First-principles data

With r²SCAN, from the Fermi surface, we obtain for Ta3Ru4Rh2B6 [P1] a mean intraband plasma frequency of 1.51 eV.

Calculations on Sr2AlSbO6 [Fm-3m] with a calculation of effective masses (r²SCAN on HSE06's structure, without spin-orbit coupling) yield a splitting between the spin-up and spin-down valence band maxima of 0.00 eV.

With DFT-r2SCAN, we obtain for Cu3AuB4Se8 [P-4] a net magnetization of 0.0 μB/atom.

Calculations on AlBiO3 [P4mm] with r²SCAN, of the electrons alone, at long wavelengths yield a refractive index n of 2.287 and a Δn of 0.309.

Calculations on BaHg2P2 [P-3m1] (temperature: 300) with Boltzmann equation in PET-MAD, on a structure that the potential relaxed and DFT didn't yield a relative weight of the Wigner coherence term in κ_lat at 300 K (BTE with an ML interatomic potential) of 10 %, a four-phonon scattering fraction for heat-carrying phonons at 300 K (BTE, MLIP) of 22 % and a phonon MFP at 50% of cumulative κ_L at 300 K from the Boltzmann transport equation with an MLIP of 18.3 nm.

With DFT-r2SCAN, we obtain for AlCuLi2 [F-43m] a B of 58 GPa, a shear modulus of elasticity of 37 GPa and a Young modulus of 91 GPa.

Calculations on InTi7H4 [P4/mmm] with isotropic Eliashberg theory in r²SCAN yield a r2SCAN-based critical temperature within the isotropic Migdal–Eliashberg formalism of 0.5 K.

With r²SCAN+U, we obtain for WO3 [C2] an atomic volume of 14 A^3/atom. When WO3 (P21/c) is measured, the volume is 13.22 Å³/atom (diffraction).

Calculations on Li3Sc(BO3)2 [P1] with DFT-HSE06 yield an E_form of -2.7 eV/atom.

Calculations on PdBeS2 [P-4m2] with DFT-HSE06 yield a calculated electronic band gap of 1.9 eV.

With DFT-r2SCAN, we obtain for AlCaBS4 [I-4] an E_form of -1.3 eV/atom.

With r²SCAN+rVV10, we obtain for Be2ZnI4Br2 [P4_2/m] a heavier-carrier mean m* of 2.33 m0 and a mean effective mass ratio max(m_e*, m_h*)/min(m_e*, m_h*) of 2.62.